Simulation summary

crystal, space group, case, theory, mean atomic volume [Å^3/atom], experimental value
InAlS3, R-3c, -, MACE-MPA-0 (machine-learned potential), 20, -
ordered Ge1.5Si1.5N4, Cc, +1.2% biaxial strain in the (001) plane, PET-OMAD-S (machine-learned potential), 12, -
orthorhombic NiGe, -, +0.75% biaxial strain in the (001) plane, DFT (PBE), 14, unstrained NiGe (Pnma): volume = 13.40 Å³/atom (diffraction)
Mg2Hg3Zn3S8, P3m1, -1% biaxial strain in the (0001) plane, DFT (PBE), 23, -
HfSi2, Fm-3m, -, rev-vdW-DF2, 20, HfSi2 (Cmcm): volume = 16.23 Å³/atom (diffraction)
Zn4SeTe3, R3m, -0.75% uniaxial strain along [0001], DFT (PBE), 28, -
AgTaO3, R-3c, -, MACE-MPA-0 (machine-learned potential), 13, AgTaO3 (R3c): volume = 12.10 Å³/atom (diffraction)
ordered ZnSe0.75S0.25, Pm-3m, -, DFT (PBE), 19, -